Calculated properties

MgMn$_5$Ir$_2$ [Amm2] | LAK | density of states within about 0.2 eV of the Fermi level 0.693 states/eV per atom | spin polarisation near the Fermi level -2.28 % | largest spin moment on one atom 3.786 μB
Na2BaMgPNO8 [P3], +1.2% uniaxial strain along [11-20] | rev-vdW-DF2 | calculated band gap 4.33 eV
InScAlN$_3$ [P2$_1$] | r2SCAN | mean electron effective mass 0.45 m_e
MnFeAs [P-62m] | LDA | volume 12.1 Å³/atom; vs measured: volume 13.38 Å³/atom (diffraction)
Zn$_3$P$_2$O$_8$ [C2/c] | PBEsol | mean electron effective mass 0.44 m_e
TaW$_3$O$_8$ [Pmmm], -0.75% biaxial strain in the (100) plane | PET-OMAD-S (machine-learned potential) | energy relative to the unstrained cell 2.181 meV/atom | mean in-plane stress, positive in tension -4.104 GPa
Ge$_3$CdS$_2$Te$_2$ [P4/mmm] | PET-MAD-S 1.6 (machine-learned potential) (remark: without LO-TO splitting) | highest zone-center phonon frequency 203 cm-1
face-centered cubic Ru | PBEsol | elastic constant C44 275.9 GPa | Poisson's ratio (Hill average) 0.248 | longitudinal speed of sound in a polycrystal 7.066 km/s | transverse speed of sound in a polycrystal 4.091 km/s | elastic Debye temperature 567.4 K; vs measured: Ru (P63/mmc): longitudinal speed of sound 6.53 km/s; Ru (hcp, P63/mmc): Poisson's ratio 0.25 (298 K, annealed), transverse speed of sound 3740 m/s; Ru (hexagonal, P63/mmc): Debye temperature 600 K (approximate)
NaCuSe [P4/nmm], +2.4% biaxial strain in the (110) plane, other dimensions held | PBE | energy relative to the unstrained cell 5.188 meV/atom | mean in-plane stress, positive in tension 1.732 GPa
In2O3 [Pbcn] | PBE | mean electron effective mass 0.12 m_e; vs measured: In2O3 (Ia-3): electron mass 0.3 m_e (crystalline)
Sc$_5$Al$_3$N$_8$ [R$\bar{3}$m], -3% uniaxial strain along [1-100] | r2SCAN | volume 10.1 Å³/atom
GaAl$_3$O$_6$ [R3] | LDA | bulk modulus 244 GPa